Computed values

Task: estimate the MS0 result for SeSn₂Te in #8 (uniaxial ε_[100] = +1%, ε_⊥ = 0) (remark: doubtful: the gap is so narrow that the bands may be inverted).
Answer: m_h* (harmonic average over directions) 0.161 m₀

Q: What does LDA give for Mg4SSe3 in Pmn21?
A: The average volume per atom is 25.1 Å³ per atom.

Task: estimate the rVV10 result for S₇SeSn₂Ta₂ in #156.
Answer: average volume per atom 22.1 Å³ per atom

Task: estimate the MACE-MPA-0 (machine-learned potential) result for Cs2CdGeO4 in I-4.
Answer: min. optical phonon freq. at Γ (imag. as negative) 43.02 cm⁻¹

Task: estimate the PBEsol result for Pt₂S₈SnTi in #12 (uniaxial strain ∥ [001]: +0.8%).
Answer: average volume per atom 20.5 Å³ per atom

Q: What does rev-vdW-DF2 give for mercuric chloride in #62 (+3% equibiaxial strain in (100))?
A: The average volume per atom is 28.7 Å³ per atom.
When unstrained HgCl2 (Pnma) is measured, the volume is 27.37 Å³/atom (diffraction).

Q: What does MACE-MPA-0 (machine-learned potential) give for LaAu2Cu2 in I4/mmm?
A: The c11 is 93.60 GPa, the c12 is 71.88 GPa, the c13 is 81.46 GPa, the c33 is 99.49 GPa and the c44 is 0.08 GPa.

Q: What does BEEF-vdW give for Bi₂GaS₆Sb in #160 (1.5 GPa)?
A: The electron effective mass is 0.29 m₀.

Task: estimate the SOGGA11-X result for Ag₂AlInSTe₃ in #1.
Answer: calculated band gap 3.24 eV

Q: What does PBEsol+DMFT give for Ti4NbCo5 in P4/mmm?
A: The largest long-lived d-shell local moment in the paramagnetic state is 0.444 μ_B, the max. instantaneous d moment is 1.752 μ_B and the ratio of the quasiparticle effective mass to the band mass is 1.501.

Task: estimate the PBEsol result for Co₃Ni₄Pd in #10.
Answer: average distance from the Pd site to its 12 nearest neighbors 2.531 Å

Q: What does r2SCAN give for AgPt₇ in #166 (7.5 GPa)?
A: The volume strain ε_V is -2.812 %.

Task: estimate the r2SCAN result for MgSnBi2 in I-42d (at 6 GPa).
Answer: lattice constant a 6.429 Å, c-axis lattice parameter 12.78 Å, mass per unit volume 7.055 g/cm3, mean nearest-neighbour distance 2.759 Å, shortest bond length from Mg to its first coordination sphere 2.739 Å and maximum distance from Mg to its first-shell neighbors 2.739 Å

Task: estimate the HSE06 result for AgCrTa₂ in #123.
Answer: electronic density of states near the Fermi level (within about 0.2 eV) 0.572 states/eV per atom and Fermi-surface average of v_F 4.383 10⁵ m/s

Task: estimate the PBEsol result for Ag₃In₄Ni₅ in #156.
Answer: electronic density of states near the Fermi level (within about 0.4 eV) 0.606 states/eV per atom

Q: What does r2SCAN give for AuNi₃ in #194?
A: The enthalpy of formation is 0.13 eV per atom.

Task: estimate the r2SCAN result for calcium tungstate in #88.
Answer: compression modulus 85 GPa
In experiments on CaWO4 (I41/a), the bulk modulus is 78 GPa.

Task: estimate the WC result for monoclinic zirconia (+6.75% [100]/[010] shear strain).
Answer: calculated lowest direct band-gap energy E_dir 3.708 eV
As measured, unstrained ZrO2 (monoclinic, P21/c) has a smallest direct gap of 5.3 eV (electron energy loss spectroscopy).

Q: What does r2SCAN give for CrN₄RuV₂ in #156?
A: The lattice constant a is 2.754 Å, the c-axis lattice parameter is 10.61 Å, the mass per unit volume is 7.409 g/cm3, the mean nearest-neighbour distance is 2.041 Å, the shortest bond length from N to its first coordination sphere is 1.998 Å and the maximum distance from N to its first-shell neighbors is 2.179 Å.

Task: estimate the PET-OMat-S (machine-learned potential) result for GaLaMg in #194.
Answer: enthalpy of formation -0.42 eV per atom

Task: estimate the MACE-MPA-0 (machine-learned potential) result for Cd₂Pb₄Se₃Te₃ in #8 (3 GPa).
Answer: average volume per atom 28.6 Å³ per atom

Task: estimate the SevenNet-l3i5 (machine-learned potential) result for Ba₂CoNi₃P₈ in #115.
Answer: Hill shear modulus 33.27 GPa, VRH Young's modulus 89.17 GPa, c11 145.0 GPa, c12 74.36 GPa, c13 67.04 GPa and c33 131.5 GPa

Task: estimate the r2SCAN result for Ba₂CuPt₃Sn₄ in #115 (uniaxial strain ∥ [001]: +1.5%).
Answer: average transverse strain -0.511 %

Q: What does HSE06 give for Au₂PbS₄Si in #23?
A: The enthalpy of formation is -0.42 eV per atom.